Calculated properties

Compound	Space group	System	measured	Functional	Remark	Result
Ir₅Ni	No. 65	under biaxial strain of +1% in the (001) plane	-	PBEsol	-	calculated band gap 0.00 eV
Pt5Co2Sn	I4/mmm	-	-	PBEsol	-	elastic constant C13 192.1 GPa; elastic constant C33 288.7 GPa; elastic constant C44 71.88 GPa; largest spin moment on one atom 1.878 μB; Poisson's ratio (Hill average) 0.356; longitudinal speed of sound in a polycrystal 4.402 km/s
ordered GaTe₀.₅S₀.₅	No. 164	17% unlike-species pairs, P-3m1 ordering	-	evGW0@r²SCAN	-	calculated band gap 1.12 eV
OsB₂ (osmium diboride)	No. 59	constrained to the FeB₂ lattice	unstrained OsB2 (orthorhombic, Pmmn): band gap = 0 eV (metallic, no gap)	r2SCAN	-	calculated band gap 0.00 eV
CrMo7	P4/mmm	-	-	r2SCAN	-	density 9.882 g/cm³; mean distance to the nearest neighbour 2.696 Å; lattice constant a 4.412 Å; lattice constant c 6.248 Å; mean distance from the Cr site to its 8 nearest neighbours 2.688 Å
ordered W₀.₇₅Mo₀.₂₅Mn₂	No. 156	-	-	r2SCAN	-	refractive index at 589 nm 3.000; refractive index at 193 nm 1.029
Hg₄Cd₃STe₆	No. 160	-	-	PET-OMAD-S (machine-learned potential)	-	lowest optical phonon at the zone centre (negative if imaginary) 12.47 cm⁻¹
FeSeO	No. 14	under biaxial strain of -1.2% in the (100) plane	-	v2-sregTM	-	calculated band gap 1.02 eV
FeCuNaTeSe	No. 156	-	-	PBEsol	-	density of states within about 0.4 eV of the Fermi level 0.719 states/eV per atom; spin polarisation near the Fermi level -65.68 %; largest spin moment on one atom 3.087 μB
Cu₂LuO₄	No. 88	-	-	vdW-DF-cx	doubtful: it includes the strain energy of another functional's geometry	formation energy -1.82 eV/atom
NbCuCo	P63/mmc	-	-	AM05	-	volume 13.1 Å³/atom
Fe₃SrBa₂O₉	No. 164	strained +2.25% in shear between [11-20] and [1-100]	-	HSE06	-	calculated band gap 0.00 eV